Simulation summary

Task: estimate the DFT-r2SCAN result for a (100)-oriented surface of Ga₅Al₆SbAs₁₀ (Imm2, orthorhombic).
Answer: surface energy per unit area 0.76 J/m²

Q: What does RPBE give for a (101̄4)-oriented surface of HfTaC₂ (R3̄m, rhombohedral)?
A: The ΔE_H (RPBE) is 0.18 eV.

Q: What does r2SCANh give for La₇Cu₈RhO₁₆ (P2/m, monoclinic)?
A: The magnetic moment is 0.00 μB per atom.

Q: What does r2SCAN+rVV10 give for InHf₃S₆ (C2/m, monoclinic)?
A: The magnetic moment is 0.00 μB per atom.

Task: estimate the r2SCAN+rVV10 result for Ag2HfI2Cl4 (P-1).
Answer: mean atomic volume 27.8 A^3/atom

Task: estimate the DFT-PBEsol result for a (101̄)-oriented surface of Nd₅NSe₄ (C2/m, monoclinic).
Answer: work function φ 2.69 eV

Task: estimate the the study of a defect (r2SCAN+rVV10, against HSE06's band edges) result for the H interstitial in Cu₂MgHfTe₄ (P4̄2m, tetragonal).
Answer: defect formation energy E_f (E_F at midgap, most favorable chemical potentials) 1.55 eV

Task: estimate the DFT-r2SCAN result for the (11-1) surface of Ag7CuAl7BTe16 (P2).
Answer: surface energy per unit area 0.29 J/m²

Q: What does r2SCAN, against HSE06's band edges give for a Cd substitutional on In in AgInSi₂O₆ (C2/c, monoclinic)?
A: The dopant acceptor level above the VBM is 1.67 eV and the energy separation between the deepest defect level and the nearest band edge is 1.67 eV.

Q: What does r2SCAN+rVV10 give for a neutral Sb-site vacancy in Sc₃SbSe₆ (C2/m, monoclinic) (Sb-rich)?
A: The E_f is 2.77 eV.

Q: What does DFT-HSE06 give for CaTiSiO5 (C2/c)?
A: The mean atomic volume is 11.5 A^3/atom.
In the lab, CaTiSiO5 (C2/c) shows a volume of 11.45 Å³/atom (diffraction).

Task: estimate the r2SCAN+U result for Li₂Mg₉HfW₄O₂₄ (R3, rhombohedral).
Answer: calculated bandgap energy 3.78 eV

Q: What does DFT-r2SCAN give for CaB (Cmcm)?
A: The mean atomic volume is 20.3 A^3/atom.

Q: What does DFT-r2SCAN give for a (211)-oriented surface of LaAcCoAlO₆ (F4̄3m, cubic) (no spin)?
A: The surface energy per unit area is 1.78 J/m².

Task: estimate the DFT-r2SCAN result for the (001) surface of Ba3Sc2Te2O12 (P42/mcm) (remark: may be polar).
Answer: surface energy per unit area 1.25 J/m²

Task: estimate the DFT-r2SCAN result for a (100)-oriented surface of Sc₁₃Ru₇IrPt₆Si (P1, triclinic).
Answer: surface energy per unit area 1.96 J/m²